First-principles data

Within WC, trigonal Pd₂CuAu (P3m1) (lattice fixed to that of Pd₂CuIn) is found to have a ⟨v_F⟩ of 3.520 10⁵ m/s.

Within PET-MAD-S 1.6 (machine-learned potential), hexagonal HfTaNb₂N₄ (P6̄m2) is found to have a Voigt–Reuss–Hill shear modulus of 184.3 GPa, a Hill-averaged Young's modulus of 443.4 GPa, a single-crystal elastic constant C11 of 498.3 GPa, a single-crystal elastic constant C12 of 162.7 GPa, a single-crystal elastic constant C13 of 85.34 GPa and a single-crystal elastic constant C33 of 572.0 GPa.

rhombohedral CdZnSSe (R3m) was studied in GGA-PBEsol, where its a-axis lattice constant equals 4.048 Å, its unit-cell parameter c equals 19.88 Å, its crystal density equals 5.100 g/cm³ and its average distance from each atom to its closest neighbor equals 2.398 Å.

hexagonal titanium diboride (+2% (0001) biaxial strain) was studied in GGA-PBE, where its strain energy equals 13.56 meV atom⁻¹ and its mean in-plane stress (negative in compression) equals 12.40 GPa.

Experiment gives ZnTe (hexagonal high-temperature form, P63mc) at ambient pressure a = 4.31, c = 7.09 Å (high-temperature form, above 430 C). Experiment gives ZnTe (zincblende, F-43m) at ambient pressure a density of 5.64 g/cm³. wurtzite zinc telluride (P6₃mc) (pressure: 6 GPa) was studied in GGA-PBEsol, where its a-axis lattice constant equals 4.141 Å, its unit-cell parameter c equals 6.841 Å, its crystal density equals 6.310 g/cm³, its average distance from each atom to its closest neighbor equals 2.545 Å, its shortest Zn–neighbor distance in the first coordination shell equals 2.545 Å and its largest Zn–ligand distance in the first coordination shell equals 2.547 Å.

tetragonal Cd₂ZnS₂Se (I4̄m2) was studied in Stillinger-Weber (force field), where its average volume per atom equals 24 Å3/atom.

Within PET-OMAD-S (machine-learned potential), WAlN2 (P3m1) is found to have a Voigt–Reuss–Hill shear modulus of 93.50 GPa, a Hill-averaged Young's modulus of 249.6 GPa, a single-crystal elastic constant C11 of 357.7 GPa, a single-crystal elastic constant C12 of 204.4 GPa, a single-crystal elastic constant C13 of 139.6 GPa and a single-crystal elastic constant C33 of 614.4 GPa.

In experiments on SiO2 (P42/mnm) at ambient pressure, the optical gap is 8.75 eV (single crystal, 290 K, optical absorption threshold). β-cristobalite silica (I4̄2d) (pressure: 2 GPa) was studied in HSE06@PBE, where its computed minimum direct band gap equals 8.045 eV.

trigonal GaAlBP₃ (P3m1) was studied in PET-OMat-S (machine-learned potential), where its formation energy from the elements equals -0.3 eV atom⁻¹.

orthorhombic CaGa (Cmcm) was studied in r²SCAN, where its average volume per atom equals 26 Å3/atom.

As measured, Li (Im-3m) has a plasma energy of 6.4 eV (by fitting optical data). bcc lithium was studied in GGA-PBE, where its density of states within about 0.2 eV of the Fermi energy equals 0.479 states/eV per atom, its ⟨v_F⟩ equals 8.398 10⁵ m/s, its ħω_p (directional average) equals 6.724 eV and its mean ρ_0 × λ over crystal directions equals 9.413 10⁻¹⁶ Ω m².

Within r²SCAN, cubic Sc₃InB (Pm3̄m) (lattice fixed to that of Sc₃InN) is found to have a density of states within about 0.2 eV of the Fermi energy of 0.787 states/eV per atom, a ħω_p (directional average) of 2.961 eV and a mean ρ_0 × λ over crystal directions of 16.37 10⁻¹⁶ Ω m².

Within GGA-PBEsol, ZB indium phosphide (-0.75% axial strain in the [001] direction) is found to have a strain energy of 0.257 meV atom⁻¹ and an axial stress under uniaxial loading (tensile positive) of -0.418 GPa.

Within GGA-PBEsol, hexagonal TaTiCo₆ (P6̄m2) is found to have a B_0 of 257 GPa.

rhombohedral TaVMoC₂ (R3m) was studied in r²SCAN, where its average volume per atom equals 11 Å3/atom.

Measurements on GaSb (F-43m) find a highest zone-centre phonon of 226 cm⁻¹ (by Raman scattering, on a bulk sample). Within GGA-PBEsol, zinc-blende gallium antimonide (remark: without LO-TO splitting) is found to have a highest optical phonon frequency at Γ of 220 cm⁻¹.